We ran HSEsol on a sheet of CoCl2 (+0.5% uniaxial strain in its plane, at right angles to a shortest lattice vector) and found that its maximum local spin moment is 2.670 μB.

When Bi₂FeO₆Y [R3, rhombohedral] is calculated with rSCAN, the maximum local spin moment is 4.090 μB.

We ran r2SCAN meta-GGA on LiCrP2O7 [P21] and found that its maximum local spin moment is 2.870 μB.

When ilmenite-type MnO₃Sn (at 3 GPa) is calculated with PBEsol+U, the maximum local spin moment is 4.617 μB.

When F₂Ni₂O₉Ti₄ [C2/m, monoclinic] is calculated with PBE+U, the maximum local spin moment is 1.800 μB.

We ran DFT (PBE) on orthorhombic CrO₄V [Cmcm, orthorhombic] (uniaxial strain ε = -1.5% along [001]) and found that its maximum local spin moment is 2.297 μB, its E_strain is 1.279 meV atom⁻¹ and its σ (uniaxial, tension positive) is -2.172 GPa. As measured, unstrained CrO4V (CrO4V type, Cmcm) has an ordered moment of 2.1 μB (for Cr, neutron diffraction).

When CuO₄Se [Cmcm, orthorhombic] is calculated with DFT (PBE), the maximum local spin moment is 0.637 μB. Measurements on CuO4Se (Pnma) find an ordered moment of 0.9 μB (for Cu, give or take 0.1, at 7.2 K, by neutron diffraction, on a powder).

We ran DFT (PBE) on perovskite CoO₃Sr (ferromagnetic (111) planes stacked antiferromagnetically) and found that its maximum local spin moment is 1.723 μB and its ΔE vs. the FM-initialized calculation is 319.3 meV per Co atom. In the lab, CoO3Sr (cubic perovskite, Pm-3m) shows an ordered moment of 2.1 μB (polycrystal, for Co, electrochemical synthesis).

When CrCsF₆Pd [Imma, orthorhombic] is calculated with PBE+U, the maximum local spin moment is 2.870 μB.

When CoIn2O4 [Fd-3m] is calculated with r2SCAN meta-GGA, the maximum local spin moment is 2.680 μB.

We ran rev-vdW-DF2 on CdI2-type Br₂Co and found that its maximum local spin moment is 2.409 μB. Measurements on it find an ordered moment of 2.8 μB (hexagonal, for Co, neutron diffraction).

We ran r2SCAN meta-GGA on K₂Mn₂O₇Sn₂ [P-31m, trigonal] and found that its maximum local spin moment is 4.520 μB.

When Ce₂O₆ScY [P3m1, trigonal] (at 6 GPa) is calculated with DFT (PBE), the maximum local spin moment is 0.816 μB.

When yavapaiite-type BaMoO₈P₂ (+2% (001) biaxial strain) is calculated with DFT (PBEsol), the maximum local spin moment is 1.657 μB, the E_strain is 4.118 meV atom⁻¹ and the mean in-plane normal stress in the tension-positive convention is 2.585 GPa. Experimentally, unstrained BaMoO8P2 (monoclinic yavapaiite-type, C2/m) has an ordered moment of 1.42 μB (for Mo, 1.5 K, neutron powder diffraction).

When Mn₄O₁₂Pd₃Y [Im-3, cubic] is calculated with r2SCAN meta-GGA, the maximum local spin moment is 3.400 μB.

We ran DFT (PBE) on C₅Ti₆V₂ [R-3m, rhombohedral] and found that its maximum local spin moment is 0.000 μB.

When Cl₂Fe [C2/m, monoclinic] is calculated with DFT (PBEsol) (remark: not the ground state), the maximum local spin moment is 3.363 μB. Measurements on Cl2Fe (hexagonal, R-3m) find an ordered moment of 4.4 μB (for Fe, neutron diffraction).

We ran rSCAN on CuLi₂O₂ [Immm, orthorhombic] and found that its maximum local spin moment is 0.600 μB. Experiment gives CuLi2O2 (Immm) an ordered moment of 0.96 μB (orthorhombic Immm, for Cu, powder neutron diffraction).

We ran r2SCANh on MnNBr [P-6m2] (at 2 GPa) (remark: not the ground state) and found that its maximum local spin moment is 4.482 μB.

We ran PBE+U on EuLu2O4 [Pnma] and found that its maximum local spin moment is 6.730 μB.

We ran DFT-LDA on NiBrI [R3m] and found that its maximum local spin moment is 1.206 μB.

When Ca₂FeLaO₆ [R-3, rhombohedral] (fixed Sr₂LaFeO₆ cell) is calculated with PW91+U, the maximum local spin moment is 3.019 μB.

We ran PW91 on a sheet of H2MnO2 (+2% biaxial strain in its plane) and found that its maximum local spin moment is 4.631 μB, its E_strain is 3.511 meV atom⁻¹ and its mean normal membrane stress (tension positive) is 1.406 N/m.

When Mn4Al6WO16 [I-4] is calculated with r2SCAN meta-GGA, the maximum local spin moment is 4.530 μB.